Computed values

Within TASK, cesium hexafluorogermanate (Fm-3m) is found to have a calculated min. direct gap of 9.054 eV.

Within PBEsol+D3(BJ), SO2 (Aea2) (at 3 GPa) is found to have a calculated min. direct gap of 3.266 eV.

ordered Si0.125Ge0.875 (P-4m2) was studied in GFN1-xTB (tight binding) (remark: doubtful: the gap is so narrow that the bands may be crossed or inverted), where its calculated min. direct gap equals 0.061 eV.

Within LDA, Sr2SI2 (R-3m) is found to have a calculated min. direct gap of 3.154 eV.

Sr3Sb2O8 (R-3m) ((0001) plane strained biaxially by -1%) was studied in evGW@r2SCAN, where its calculated min. direct gap equals 5.728 eV.

lithium metagermanate (Imm2) was studied in HSEsol, where its calculated min. direct gap equals 4.827 eV. In the lab, Li2GeO3 (Cmc21) shows an optical gap of 6.0 eV.

Sr2ZrO2S2 (I4/mmm) was studied in r²SCAN, where its calculated min. direct gap equals 2.826 eV.

Within r²SCAN, UCu2P2O10 (C2/m) ((010) plane strained biaxially by +1%) is found to have a calculated min. direct gap of 1.631 eV.

Within HSE, yttrium zirconate (C2/m) is found to have a calculated min. direct gap of 6.089 eV.

ordered Cd0.75Zn0.25Se (P-43m) was studied in GW (G0W0@HSE06), where its calculated min. direct gap equals 1.970 eV.

Mg3Hg4Se7 (R3m) (ordered R3m structure with 43% unlike-atom pairs) was studied in B3LYP+SOC, where its calculated min. direct gap equals 0.890 eV.

Al2SeSCl2 (Pm) (uniaxial ε_[010] = +2.4%, ε_⊥ = 0) was studied in GW (G0W0@HSE06), where its calculated min. direct gap equals 5.905 eV and its optical transition energy (median) equals 10.10 eV.